We ran HISS on MgHfZnGa (Pmmm) (keeping the MgTiZnGa lattice) and found that its theoretical E_gap is 0.00 eV. We ran HSE on Ta4Nb3 (P6/mmm) (biaxially strained by -2.4% in the (0001) plane) and found that its theoretical E_gap is 0.00 eV. We ran HISS on Sb2CrO2S3 (I4/mmm) and found that its theoretical E_gap is 0.00 eV. When Cr3Bi2 (R-3m) is calculated with HSE, the theoretical E_gap is 0.00 eV. When Zr4RuAlN2 (P-6m2) is calculated with HISS, the theoretical E_gap is 0.00 eV. We ran mBEEF on TaMo4CN4 (P3m1) and found that its theoretical E_gap is 0.00 eV. We ran HISS on silver indium diselenide (P-4m2) (keeping the AgGaSe2 lattice) and found that its theoretical E_gap is 1.40 eV. Measurements on unstrained AgInSe2 (chalcopyrite, I-42d) find a band gap of 1.24 eV. When CsRbCaCl4 (I4mm) (biaxially strained by +1.2% in the (001) plane) is calculated with DFT-LDA, the theoretical E_gap is 4.92 eV. When chromatite (calcium chromate) is calculated with B3LYP, the theoretical E_gap is 3.85 eV. When wurtzite BeTe (P63mc) (+2.4% biaxial strain in the (0001) plane, other dimensions held) is calculated with N12-SX, the theoretical E_gap is 2.95 eV. Measurements on unstrained BeTe (F-43m) find a band gap of 2.8 eV. We ran HSE on zinc-blende gallium antimonide (+4.5% shear, axes [110] and [001]) and found that its theoretical E_gap is 0.58 eV. Measurements on unstrained GaSb (F-43m) find a band gap of 0.67 eV (direct). We ran AM05 on SrCaO2 (R-3m) (-4.5% (11-20) biaxial strain, out-of-plane dimension fixed) and found that its theoretical E_gap is 3.09 eV. When Ga2AlN3 (Imm2) (biaxially strained by +2% in the (001) plane) is calculated with HSE, the theoretical E_gap is 3.60 eV. In experiments on Ga2AlN3 (alloy, P63mc), the band gap is 4.09 eV (film, photoluminescence peak). When POFCl2 (P2_1/c) (4 GPa) is calculated with HSE06+D3(BJ), the theoretical E_gap is 7.18 eV. We ran HISS on LaLuNb2O8 (Cm) (biaxially strained by -1% in the (001) plane) and found that its theoretical E_gap is 5.18 eV. When HfTiGe2O8 (I-4) (2 GPa) is calculated with TPSSh, the theoretical E_gap is 3.75 eV.